Simulation summary

According to MACE-MPA-0 (machine-learned potential), Ba3SrPb2O8 (Amm2) (remark: without LO-TO splitting) has a highest Γ-point phonon frequency of 645 cm-1. At the PET-OMat-S (machine-learned potential) level, wurtzite CdO (remark: without LO-TO splitting) shows a highest Γ-point phonon frequency of 427 cm-1. Experimentally, CdO (rocksalt, Fm-3m) has a highest zone-centre phonon of 262 cm⁻¹ (infrared measurements). At the SevenNet-l3i5 (machine-learned potential) level, trigonal PbMg₇S₆Se₂ (P3m1) (remark: without LO-TO splitting) shows a highest Γ-point phonon frequency of 369 cm-1. At the MACE-MPA-0 (machine-learned potential) level, tetragonal barium hafnium telluride Ba₅Hf₄Te₁₃ (I4/mmm) (remark: without LO-TO splitting) shows a highest Γ-point phonon frequency of 171 cm-1. According to PET-OMat-S (machine-learned potential), trigonal bismuth manganese fluoride BiMn₂F₉ (P-3m1) (remark: without LO-TO splitting) has a highest Γ-point phonon frequency of 507 cm-1. According to PBEsol, orthorhombic Sb₂Te₂Se (Immm) (remark: without LO-TO splitting) has a highest Γ-point phonon frequency of 153 cm-1. Experiment gives Sb2Te2Se (rhombohedral tetradymite-type, R-3m) a highest zone-centre phonon of 168 cm⁻¹ (300 K, polarised micro-Raman). At the HSE06 level, hexagonal calcium nickel silicide CaNiSi₂ (P6₃/mmc) (remark: without LO-TO splitting) shows a highest Γ-point phonon frequency of 340 cm-1. According to PBEsol, trigonal intermetallic RuCoPt₂Al₆ (P3m1) (remark: without LO-TO splitting) has a highest Γ-point phonon frequency of 396 cm-1. At the PBEsol level, rocksalt RbF (+2% uniaxial deformation along [110]) (remark: without LO-TO splitting) shows a highest Γ-point phonon frequency of 151 cm-1. In experiments on unstrained RbF (Fm-3m), the highest zone-centre phonon is 156 cm⁻¹ (far-infrared reflection). At the EAM (force field) level, trigonal intermetallic Pt₃Co₃Ni₄ (P3m1) (remark: without LO-TO splitting) shows a highest Γ-point phonon frequency of 311 cm-1. At the SevenNet-0+D3(BJ) (machine-learned potential) level, rhombohedral yttrium hafnium zirconium oxide Y₄HfZr₃O₁₄ (R-3m) (remark: without LO-TO splitting) shows a highest Γ-point phonon frequency of 784 cm-1. According to PBEsol, hexagonal Ba₂TlPCl₂ (P-6m2) (-1.5% uniaxial deformation along [1-100]) (remark: without LO-TO splitting) has a highest Γ-point phonon frequency of 250 cm-1. At the PBEsol level, Zn2HfZrN4 (P2/m) (remark: without LO-TO splitting) shows a highest Γ-point phonon frequency of 638 cm-1. According to MACE-MPA-0 (machine-learned potential), orthorhombic Ca₄O₂TeSe (Amm2) (remark: without LO-TO splitting) has a highest Γ-point phonon frequency of 379 cm-1. At the MACE-MPA-0 (machine-learned potential) level, tetragonal intermetallic MoMnNi₂ (I4/mmm) (remark: without LO-TO splitting) shows a highest Γ-point phonon frequency of 233 cm-1. According to MACE-MPA-0 (machine-learned potential), orthorhombic La₂TiGeO₇ (Cmc2₁) (remark: without LO-TO splitting) has a highest Γ-point phonon frequency of 829 cm-1.